DFT results

Cu5Pd (#155) | SevenNet-l3i5 (machine-learned potential) (remark: without LO-TO splitting) | highest zone-center phonon frequency 248 cm-1
BaIn2 (#74) | AM05 (remark: doubtful: the average over energy may be far from the value at the Fermi level itself, and can even change the other way) | density of states within about 0.4 eV of the Fermi level 0.325 states/eV per atom
SrAl2O4 (P21/m) | GGA-PBEsol | lowest optical phonon at the zone centre (negative if imaginary) 121.2 cm⁻¹ | mean electronic relative permittivity 3.352 | long-wavelength refractive index (mean over directions) 1.831; vs measured: SrAl2O4 (P21): refractive index 1.649 (at 589 nm, least principal value)
RbIrS2 (R-3m), on the lattice of KIrS2 | HSE | computed smallest direct gap 2.524 eV
In4N2PAs (I-4), +1.5% biaxial strain in the (001) plane | PET-OMAD-S (machine-learned potential) (remark: without LO-TO splitting) | highest zone-center phonon frequency 495 cm-1
Nb2Pt (#140), at 12 GPa | AM05 | density of states within about 0.2 eV of the Fermi level 0.933 states/eV per atom
Be2HgSSe2 (Cmc21) | GGA-PBEsol | volume 19.0 Å³/atom
IrTi3 (#63) | optPBE-vdW | computed band gap 0.00 eV; vs measured: IrTi3 (Pm-3n): band gap 0 eV (a metal, no gap)
lithia (Li2O) (#62), -1% uniaxial strain along [010] | r2SCAN+D4 (remark: without LO-TO splitting) | highest zone-center phonon frequency 696 cm-1; vs measured: unstrained Li2O (antifluorite, Fm-3m): highest zone-centre phonon 520 cm⁻¹ (powder, Raman spectroscopy)
Hf2S2SeTe (P3m1) | rev-vdW-DF2 (remark: without LO-TO splitting) | highest zone-center phonon frequency 309 cm-1
AgScYZn (#99) | GGA-PBEsol | formation energy -0.34 eV/atom
AgSr2 (#58) | GGA-PBEsol | density of states within about 0.2 eV of the Fermi level 0.683 states/eV per atom
Cu2GaGeLa2 (#187) | PET-OMat-S (machine-learned potential) | shear modulus (Hill average) 20.97 GPa | Young's modulus (Hill average) 56.80 GPa | elastic constant C11 108.7 GPa | elastic constant C12 59.98 GPa | elastic constant C13 49.55 GPa | elastic constant C33 70.42 GPa
Al2O9Sr3Zr (#164) | MS-B86bl | formation energy -2.73 eV/atom
RuW3 (#221) | DFT-LDA | computed band gap 0.00 eV
barium silicofluoride (BaSiF6) (#166) | vdW-DF2 | computed band gap 7.19 eV